Simulation summary

AgCu₄Al₂(1 0 0) (I4/mmm), thickness t = 7.5 Å
functional: GGA-PBEsol
mean density of states in a window of roughly ±0.2 eV centred on E_F: 0.327 states/eV per atom

BaCa₂Mg (C2/m)
functional: HSEsol
mean density of states in a window of roughly ±0.4 eV centred on E_F: 0.904 states/eV per atom

A15 Ta₃Au (Pm-3n), substitutional Pt on the Au site, 1 out of 8
functional: WC
mean density of states in a window of roughly ±0.4 eV centred on E_F: 1.095 states/eV per atom

SrB₂MnO₆ (R-3), neutral native Mn interstitial, 40-atom supercell
functional: DSH
computed E_LUMO − E_HOMO: 2.967 eV
total magnetic moment per cell: 19 μ_B
largest atomic spin magnetic moment: 4.356 μ_B

InPS2Se2 (C2), (100) surface, 14.7 Å film
functional: HSE
electron affinity χ: 4.03 eV

SrScCuSeTe₂ (Cmcm)
functional: HSE
computed widest DOS gap near the Fermi level E_F: 0.933 eV
computed E_LUMO − E_HOMO: 0.933 eV

In₆P₄AsSb (C2), neutral P vacancy defect (site 1 of 4), relative to the pure elements, supercell of 36 atoms
functional: HSE
remark: doubtful: it includes the strain energy of another functional's geometry
defect formation enthalpy ΔH_f: 2.82 eV

InGa₃P₃Sb(11-20) (P3m1), thickness t = 4.0 Å
functional: r²SCAN
specific surface energy: 0.48 J m-2

ordered Ba₀.₅Sr₀.₅Ge (Pmc2₁), substitutional K on the Ba site, 1 out of 8
functional: HSE
mean density of states in a window of roughly ±0.4 eV centred on E_F: 0.239 states/eV per atom

FeCo₃ (P-3m1)
functional: MEAM (force field)
bulk elastic modulus: 195 GPa

CV2 (P-3m1)
functional: PET-MAD-S 1.6 (machine-learned potential)
mean atomic volume: 10.7 Å³ per atom
expt.: CV2 (Pbcn): volume 10.99 Å³/atom (diffraction)

Zn₅S₂SeTe₂(1 0 0) (I-4m2), thickness t = 8.1 Å
functional: HSE
computed lowest direct band-gap energy E_dir: 2.321 eV